Calculated properties

Within r2SCAN+rVV10, CsInSe2 (I4/mcm) is found to have a net magnetic moment of 0.00 μB per atom.
ThNiSi (I41md) was studied in r2SCAN, where its formation energy equals -0.83 eV per atom.
ScHo₄O₅Br₅ (No. 130) was studied in r2SCAN+rVV10, where its formation energy equals -3.25 eV per atom.
NaAg2 (Fd-3m) was studied in PBE, where its theoretical band gap equals 0.00 eV. Experimentally, it has a band gap of 0 eV (a metal, no gap).
SnMgBa (No. 129) was studied in r2SCAN, where its density equals 4.67 g/cm³, its energy above competing phases equals -119 meV/atom and its states at Fermi level equals 0.08 per eV per atom.
Within r2SCAN, CoGeF₆ (No. 148) is found to have a density of 4.31 g/cm³, an energy above competing phases of -96 meV/atom and a cohesive energy of 4.25 eV/atom.
Within PBE, CrAu (P4/mmm) is found to have a largest atomic moment of 3.36 μB, a magnetisation of 0.00 T, a size of the spin polarisation at Fermi level of 0.0 % and a lead of parallel spins over the best other order of -430 meV per magnetic atom.
Nb5Si3C (P63/mcm) was studied in PBE, where its density equals 6.98 g/cm³, its energy above competing phases equals -32 meV/atom, its cohesive energy equals 6.96 eV/atom and its states at Fermi level equals 0.50 per eV per atom.
AlCoGdLaO₆ (No. 6) was studied in r2SCAN+U (remark: the magnetic order is undecided), where its net magnetic moment equals 0.70 μB per atom.
Mn₄CsSbP₂ (No. 99) was studied in r2SCAN+rVV10, where its density equals 4.88 g/cm³, its energy above competing phases equals 48 meV/atom, its cohesive energy equals 3.61 eV/atom and its states at Fermi level equals 0.08 per eV per atom.
NiIn₂S₄ (nickel thioindate) (No. 74) was studied in PBE, where its density equals 4.65 g/cm³, its energy above competing phases equals 58 meV/atom and its cohesive energy equals 3.54 eV/atom. Measurements on NiIn2S4 (spinel, Fd-3m) find a density of 4.794 g/cm³ (X-ray density).
Within r2SCAN, YTi2C2 (P-3m1) is found to have a net magnetic moment of 0.00 μB per atom.
Within r2SCAN+U, Ba2CoFeO6 (I4/mmm) is found to have a largest atomic moment of 3.36 μB, a magnetisation of 0.68 T, a size of the spin polarisation at Fermi level of 54 % and a lead of parallel spins over the best other order of 47.3 meV per magnetic atom.
Within r2SCAN+rVV10, Cs₂N₃Br (No. 127) is found to have a bulk modulus of 19 GPa.
Ni12Zn2P7 (P-6) was studied in r2SCAN, where its density equals 7.15 g/cm³, its energy above competing phases equals 75 meV/atom, its cohesive energy equals 4.34 eV/atom and its states at Fermi level equals 0.67 per eV per atom.
PrMg2Zn4 (P4/nmm) was studied in r2SCAN, where its formation energy equals -0.26 eV per atom.
FeV2Se4 (I41md) was studied in r2SCAN+rVV10, where its net magnetic moment equals 0.00 μB per atom.
Within a fit to the RPA's screening (on r2SCAN's bands), LuTlSe₂ (No. 166) is found to have an inverse range of the screening of 1.23 Å⁻¹.
Li₂SnO₃ (lithium metastannate) (No. 15) was studied in r2SCAN+U, where its volume equals 9.7 Å³ per atom.
TiFeB (P-62m) was studied in PBE, where its bulk modulus equals 243 GPa.
YOCl (I4/mmm) was studied in optB86b-vdW, where its volume equals 21.1 Å³ per atom. Experimentally, YOCl (P4/nmm) has a volume of 16.75 Å³/atom (diffraction).
Ni₄CaO₈ (No. 166) was studied in r2SCAN+U, where its net magnetic moment equals 0.00 μB per atom.
Within r2SCAN, NpCoSi2 (Cmcm) is found to have a largest atomic moment of 3.49 μB, a magnetisation of 0.00 T, a size of the spin polarisation at Fermi level of 0.0 % and a lead of parallel spins over the best other order of -57 meV per magnetic atom.
ordered Ba₀.₅Sr₀.₅Cl₂ (No. 26) was studied in r2SCAN+rVV10, where its formation energy equals -2.98 eV per atom.
Mn(HCO₃)₂ (manganese(II) hydrogen carbonate) (No. 14) was studied in r2SCAN+U+rVV10, where its largest atomic moment equals 4.24 μB, its magnetisation equals 0.00 T and its lead of parallel spins over the best other order equals -7 meV per magnetic atom.
MoWTiB₆ (No. 160) was studied in r2SCAN, where its net magnetic moment equals 0.00 μB per atom.
Within r2SCAN, CuGaGeS4 (I-4) is found to have a shear modulus of 34 GPa and a Young's modulus of 83 GPa.
Within r2SCAN, La2CdSe4 (I-42d) is found to have a volume of 26.8 Å³ per atom.
Within r2SCAN+rVV10, MgSr₂O₂Br₂ (No. 139) is found to have a net magnetic moment of 0.00 μB per atom.
Within HSE06, InAgI₂ (No. 140) is found to have a theoretical band gap of 1.09 eV.
FrBa2NpO6 (P21) (no spin) was studied in r2SCAN, where its volume equals 19.1 Å³ per atom.
CdCu₂SiSe₄ (No. 31) was studied in r2SCAN+rVV10, where its density equals 5.48 g/cm³, its energy above competing phases equals -1 meV/atom and its cohesive energy equals 3.61 eV/atom.